AM05 predicts that BaNaO<sub>9</sub>P<sub>3</sub> (P2<sub>1</sub>2<sub>1</sub>2<sub>1</sub>) has a lattice parameter a of 5.877 Å, a b lattice parameter of 11.174 Å and a lattice parameter c of 12.403 Å. In experiments on it, a = 5.785, b = 11.055, c = 12.278 Å (diffraction, on the paper's own axes). r2SCAN0 predicts that In<sub>3</sub>Lu<sub>5</sub> (P6<sub>3</sub>/mcm) has a lattice parameter a of 8.830 Å and a lattice parameter c of 6.432 Å. revPBE+D3 predicts that silver pyrovanadate (Ag<sub>4</sub>V<sub>2</sub>O<sub>7</sub>) (Pbca) has a lattice parameter a of 10.856 Å, a b lattice parameter of 14.048 Å and a lattice parameter c of 18.715 Å. PBE0 predicts that eta-AuSn<sub>4</sub> (Ccce) has a lattice parameter a of 6.594 Å, a b lattice parameter of 11.759 Å and a lattice parameter c of 6.549 Å. Experiment gives it a = 6.547, b = 11.757, c = 6.496 Å (X-ray diffraction, on the paper's own axes). r2SCAN0 gives BaSm2ZnO5 (Pnma) a lattice parameter a of 12.509 Å, a b lattice parameter of 5.782 Å and a lattice parameter c of 7.182 Å. Experimentally, it has a = 12.592, b = 5.815, c = 7.207 Å (diffraction, on the paper's own axes). PBE+D3 gives lutetium monosilicide (LuSi) (Cmcm) a lattice parameter a of 4.100 Å, a b lattice parameter of 10.153 Å and a lattice parameter c of 3.717 Å. In the lab, it shows a = 4.15, c = 3.75 Å (on the paper's own axes). r2SCAN-L gives rock-salt AgBr (Fm-3m) a lattice parameter a of 5.817 Å. As measured, AgBr (Fm-3m) has a = 5.77 Å (sodium chloride structure, 298 K). LAK gives CrB-type NbB (Cmcm) a lattice parameter a of 3.329 Å, a b lattice parameter of 8.825 Å and a lattice parameter c of 3.185 Å. Measurements on NbB (Cmcm) find a = 3.297, b = 8.722, c = 3.165 Å (on the paper's own axes).